Calculated properties

Within GFN1-xTB (tight binding), BN in Fmm2 (+2.4% uniaxial strain along [100]) is found to have a mean atomic volume of 9.4 Å^3/atom. Experimentally, unstrained BN (F-43m) has a volume of 5.91 Å³/atom (diffraction).

Zn2HgSeTe2 in I-4m2 (on the lattice of Cd2HgSeTe2) was studied in PBEsol+D3(BJ), where its theoretical band gap equals 0.00 eV.

nickel monosilicide in Pmmn (+1.2% uniaxial strain along [010]) was studied in PBE, where its mean atomic volume equals 11.7 Å^3/atom. In experiments on unstrained NiSi (Pnma), the volume is 12.15 Å³/atom (diffraction).

Zr3VCN3 in Amm2 was studied in MACE-MPA-0 (machine-learned potential), where its bulk elastic modulus equals 227 GPa.

GaAl2PAs2 in P3m1 (+1% uniaxial strain along [0001]) was studied in PBE, where its E_strained − E_unstrained equals 0.898 meV/atom and its uniaxial stress (tension positive) equals 1.281 GPa.

the sodium niobium fluoride NaNbF3 in Pm-3m (at 12 GPa) was studied in PET-OMat-S (machine-learned potential), where its mean atomic volume equals 14.7 Å^3/atom.

Nb2SSe3 in P-6m2 was studied in PBE (remark: doubtful), where its density of states within about 0.4 eV of the Fermi energy equals 0.718 states/eV per atom.

the gold copper iodide AuCuI2 in P3m1 was studied in PET-OMat-S (machine-learned potential), where its VRH shear modulus G equals 10.78 GPa, its VRH Young's modulus equals 29.36 GPa, its elastic constant C11 equals 44.66 GPa, its elastic constant C12 equals 27.41 GPa, its elastic constant C13 equals 28.12 GPa and its elastic constant C33 equals 67.15 GPa.